CuNiF6 [No. 148] | r2SCAN meta-GGA | largest atomic moment 1.04 μB | magnetisation 0.13 T | size of the spin polarisation at Fermi level 100 %
corundum-type manganese(III) oxide | r²SCAN+U | largest atomic moment 3.60 μB | magnetisation 1.81 T | size of the spin polarisation at Fermi level 100 % | lead of parallel spins over the best other order 65 meV per magnetic atom; vs measured: Mn2O3 (Pbca): ordered moment = 3.1 μB (for Mn, 2 K, neutron powder diffraction)
MnVF6 [No. 14] | r2SCAN meta-GGA | largest atomic moment 3.61 μB | magnetisation 0.68 T | size of the spin polarisation at Fermi level 100 % | lead of parallel spins over the best other order 6 meV per magnetic atom
Ba2Mn(HPO4)2(H2PO4)2 [No. 14] | r²SCAN+U+rVV10 (remark: the magnetic order is undecided) | largest atomic moment 4.28 μB | magnetisation 0.18 T
Sr2CrReO6 [I4/m] | r²SCAN+U | largest atomic moment 2.26 μB | magnetisation 0.10 T | size of the spin polarisation at Fermi level 100 %; vs measured: saturation moment per atom = 0.086 μB (double perovskite, 4.2 K, at 5 T, 76.7% B-site order)
V6SeS11 [No. 6] | r²SCAN+rVV10 | largest atomic moment 1.03 μB
Hf3Co8Ni12B6 [Fm-3m] | r2SCAN meta-GGA (remark: the magnetic order is undecided) | largest atomic moment 0.97 μB | magnetisation 0.31 T | size of the spin polarisation at Fermi level 22 %
CuTiS2 [No. 156] | r2SCAN meta-GGA | largest atomic moment 0.78 μB | magnetisation 0.17 T | size of the spin polarisation at Fermi level 100 % | lead of parallel spins over the best other order 6.5 meV per magnetic atom
La2CuFeO6 [No. 14] | r²SCAN+U | largest atomic moment 3.86 μB | magnetisation 0.00 T | lead of parallel spins over the best other order -139 meV per magnetic atom
NaMnSbO4 [No. 74] | r²SCAN+U | largest atomic moment 4.05 μB | magnetisation 0.00 T | lead of parallel spins over the best other order -14 meV per magnetic atom
Mn2OS [No. 26] | DFT (PBE) | largest atomic moment 3.55 μB | magnetisation 0.00 T | lead of parallel spins over the best other order -389 meV per magnetic atom
Mn2MoGe [I4/mmm] | r2SCAN meta-GGA | largest atomic moment 3.45 μB | magnetisation 0.00 T | size of the spin polarisation at Fermi level 0.0 % | lead of parallel spins over the best other order -106.2 meV per magnetic atom
LaMnNi4 [No. 187] | r2SCAN meta-GGA | largest atomic moment 3.57 μB | magnetisation 0.66 T | size of the spin polarisation at Fermi level 56 % | lead of parallel spins over the best other order 81 meV per magnetic atom; vs measured: LaMnNi4 (alloy, P6/mmm): ordered moment = 3.25 μB (for Mn, 30 K, neutron powder diffraction)
NiMnSe2 [No. 166] | r2SCAN meta-GGA | largest atomic moment 4.26 μB | magnetisation 0.49 T | size of the spin polarisation at Fermi level 99 % | lead of parallel spins over the best other order 8 meV per magnetic atom
AgNiCoF6 [No. 84] | r²SCAN+U | largest atomic moment 3.09 μB | magnetisation 0.00 T | lead of parallel spins over the best other order -118 meV per magnetic atom
Sc2MnCo3 [R-3m] | r2SCAN meta-GGA | largest atomic moment 3.18 μB | magnetisation 0.86 T | size of the spin polarisation at Fermi level 39 % | lead of parallel spins over the best other order 118 meV per magnetic atom